DFT results

When otavite (cadmium(II) carbonate) (space group R-3c) is calculated with r2SCAN, the reciprocal of the direction-averaged inverse hole effective mass is 1.632 m_e.
When CaAlSiH (space group P3m1) is calculated with PBEsol on HSE06 bands + spin-orbit coupling (remark: doubtful), the μ_n (directional avg., T = 300 K) is 159.0 cm²/(V s), the electron mobility perpendicular to the c axis at 300 K is 216.7 cm²/(V s) and the mobility of electrons parallel to the c axis at T = 300 K is 43.63 cm²/(V s).
Measurements on unstrained BaTiO3 (tetragonal, P4mm) find a band gap of 3.2 eV (approximate). We ran PBEsol on rhombohedral barium metatitanate (+1.5% biaxial strain in the (0001) plane, other dimensions held) and found that its calculated band-gap energy is 2.47 eV.
We ran PET-OMAD-S (machine-learned potential) on indium monobromide (space group Cmcm) and found that its G_Hill is 8.11 GPa, its aggregate Young's modulus Y (VRH) is 21.58 GPa, its ν_H is 0.331, its aggregate compressional wave velocity V_P is 2.454 km s⁻¹, its isotropic aggregate V_S is 1.234 km s⁻¹ and its Debye temperature from elastic constants is 132.1 K.
We ran PET-OMAD-S (machine-learned potential) on ordered Sr0.75Ca0.25Te (space group Pm-3m) and found that its mean atomic volume is 34.8 Å³/atom.
We ran LDA on BInN2 (space group I-42d) and found that its effective mass of electrons is 0.37 m_e.
When zircon-type hafnium(IV) silicate (at 12 GPa) is calculated with WC (remark: doubtful), the effective mass of electrons is 2.53 m_e.
When Al2AsP (space group R-3m) is calculated with r2SCAN, the bulk modulus B is 99 GPa.
When cadmium(II) telluride (+2.25% biaxial strain in the (111) plane) is calculated with r²SCAN+D3(BJ), the E(ε) − E(0) is 7.838 meV per atom and the ⟨σ_∥⟩ (tension positive) is 1.586 GPa.
We ran PET-OMAD-S (machine-learned potential) on ScInYN3 (space group P3m1) and found that its bulk modulus B is 176 GPa.
When AuAg2Sn (space group P-6m2) is calculated with MACE-MPA-0 (machine-learned potential), the formation enthalpy is 0.04 eV per atom.
Experimentally, OsS2 (Pa-3) has a volume of 14.79 Å³/atom (diffraction). When osmium(IV) sulfide (space group P42/mnm) is calculated with PBEsol, the mean atomic volume is 17.1 Å³/atom.
When WMoN (space group I-4m2) (on the lattice of TiMoN) is calculated with PBE, the calculated band-gap energy is 0.00 eV.
We ran PET-OMAD-S (machine-learned potential) on ordered K2Te0.75Se0.25 (space group Pm-3m) and found that its isotropic aggregate V_S is 1.698 km s⁻¹ and its Debye temperature from elastic constants is 161.9 K.
We ran PBEsol on ordered Mg0.5Hg0.5S (space group P-4m2) (+1% biaxial strain in the (001) plane) and found that its wavenumber of the lowest-lying optical phonon at the Brillouin zone centre (negative if imaginary) is 54.62 cm^-1, its average κ_L at 300 K is 2.865 W m⁻¹ K⁻¹, its κ_L perpendicular to c at 300 K is 3.411 W m⁻¹ K⁻¹, its κ_L,c(300 K) is 1.775 W m⁻¹ K⁻¹ and its direction-averaged lattice contribution to the thermal conductivity at 300 K with every element isotopically pure is 2.901 W m⁻¹ K⁻¹.
We ran Tersoff (force field) on zinc-blende SiGe (space group F-43m) (at 0.5 GPa) and found that its mean atomic volume is 21.2 Å³/atom.
When ZrTaC2 (space group P-6m2) (on the lattice of ZrWC2) is calculated with PW91, the mean density of states in a window of roughly ±0.2 eV centred on E_F is 0.541 states/eV per atom and the avg. Fermi velocity v_F is 3.775 10⁵ m/s.
We ran r2SCAN on Ti2SnC MAX phase (space group P63/mmc) and found that its mean density of states in a window of roughly ±0.2 eV centred on E_F is 0.425 states/eV per atom.
We ran PBEsol on hcp Re (space group P63/mmc) (-2.4% biaxial strain in the (0001) plane) (remark: doubtful) and found that its avg. Fermi velocity v_F is 5.946 10⁵ m/s.
When RuNbCN (space group R3m) is calculated with PBEsol, the G_Hill is 74.28 GPa, the aggregate Young's modulus Y (VRH) is 204.1 GPa, the C11 is 593.9 GPa, the C12 is 222.8 GPa, the C13 is 166.2 GPa and the C33 is 298.5 GPa.
In experiments on unstrained W (Im-3m), the volume is 15.85 Å³/atom (298 K, diffraction). When wolfram (-2% biaxial strain in the (001) plane) is calculated with PBE, the mean atomic volume is 15.7 Å³/atom.
We ran SCAN on ordered Na0.75Li0.25Br (space group Pm-3m) and found that its effective mass of electrons is 0.34 m_e.
We ran EAM (force field) on NiWMoAl (space group F-43m) (remark: without LO-TO splitting) and found that its maximum zone-center phonon frequency (no LO-TO splitting) is 280 cm^-1.
Experiment gives TaAl (phase not stated) a formation enthalpy of -19.2 kcal/mol, or -0.416 eV/atom (298 K). We ran LDA on TaAl (space group P-3m1) and found that its formation enthalpy is 0.00 eV per atom.